Computed values

* orthorhombic Gd₃Ga₂Al₁₀ [Imm2]: PBE+U net magnetic moment 1.5 μB per atom
* tetragonal Gd₄Co₄Ge₇ [I4/mmm]: PBE+U volume 17 Å³ per atom
* tetragonal SnWTe₈ [P422], in the unit cell of TiWTe₈: PBEsol mean distance to the nearest neighbour 2.861 Å, mean distance from the Sn site to its 8 nearest neighbours 3.060 Å
* rhombohedral Ni₂PI [R3̄m]: PBEsol density of states within about 0.2 eV of the Fermi level 0.669 states/eV per atom, mean Fermi velocity 3.895 10⁵ m/s
* SnSSe, atomically thin sheet, strained -1.2% along both in-plane axes: PET-MAD-S 1.6+D3(BJ) (machine-learned potential) lowest optical phonon at the zone centre (negative if imaginary) 134.8 cm⁻¹
* orthorhombic NbW [Cmmm]: r2SCAN (remark: doubtful: it includes the strain energy of another functional's geometry) energy relative to the Cmme structure 0.380 meV/atom
* GeSSe, atomically thin sheet, strained +1.5% along both in-plane axes: PET-OMat-S (machine-learned potential) lowest optical phonon at the zone centre (negative if imaginary) 127.8 cm⁻¹
* WMoO6 [P4cc], -0.5% biaxial strain in the (100) plane: PBEsol (remark: doubtful) shortest distance from W to its first shell of neighbours 1.752 Å
* tetragonal La₂MgSnO₆ [P4/mmm]: PBEsol formation energy -2.8 eV per atom
* hexagonal NaMgP [P6₃mc], (0001)-plane biaxial strain: +2.25%: LDA lowest optical phonon at the zone centre (negative if imaginary) 64.14 cm⁻¹
* trigonal CaZn₅O₆ [P3m1]: rigid-ion Morse (force field) (remark: without LO-TO splitting) highest zone-center phonon frequency 707 cm⁻¹
* zinc blende aluminum phosphide: PBE+D3(BJ) calculated band gap 1.6 eV [experiment: band gap 2.45 eV (300 K, indirect absorption edge)]
* Ti3MoN2 [Imm2], +0.75% uniaxial strain along [010]: PBEsol density of states within about 0.2 eV of the Fermi level 0.716 states/eV per atom, energy relative to the unstrained cell 0.656 meV/atom, uniaxial stress, positive in tension 2.199 GPa
* hexagonal TaVC₂ [P6̄m2]: PET-OMat-S (machine-learned potential) volume 10 Å³ per atom
* rhombohedral barium titanate, (0001)-plane biaxial strain: +3%: PBE calculated band gap 2.5 eV [experiment: unstrained BaTiO3 (P4mm): band gap 3.2 eV]
* cubic Sr₂CaMoO₆ [Fm3̄m], P = 6 GPa: PBE (remark: doubtful) hole mass (harmonic mean over directions) 1.492 m_e
* γ-vanadium dihydride: PBE elastic constant C44 96.28 GPa, Poisson's ratio (Hill average) 0.276, longitudinal speed of sound in a polycrystal 7.969 km/s, transverse speed of sound in a polycrystal 4.436 km/s, elastic Debye temperature 799.6 K
* trigonal Nb₅MoC₃N₃ [P3m1], (0001)-plane biaxial strain: +1.5%: SevenNet-l3i5 (machine-learned potential) volume 11 Å³ per atom
* orthorhombic Ag₅CuSn₂ [Pmm2]: PW91 formation energy 0.0 eV per atom
* InI (indium(I) iodide), atomically thin sheet: PBE mean electron effective mass 0.24 electron masses
* tetragonal WS₃ (tungsten trisulfide) [I4/mcm], P = 3 GPa: LDA density of states within about 0.4 eV of the Fermi level 0.262 states/eV per atom
* monoclinic VPtS₄ [P2/m], P = 1 GPa: PBE+D3(BJ) longest distance from Pt to its first shell of neighbours 2.407 Å, change in volume -1.963 %
* cubic BaPbTiSnO₆ [F4̄3m], +2.4% strain applied along the [001] axis: HSEsol calculated smallest direct gap 4.125 eV
* rhombohedral GeGa₂Te₄ [R3̄m], uniaxial strain ∥ [0001]: +3%, transverse dimensions constant: rev-vdW-DF2 density of states within about 0.2 eV of the Fermi level 0.385 states/eV per atom, energy relative to the unstrained cell 1.817 meV/atom, uniaxial stress, positive in tension 0.875 GPa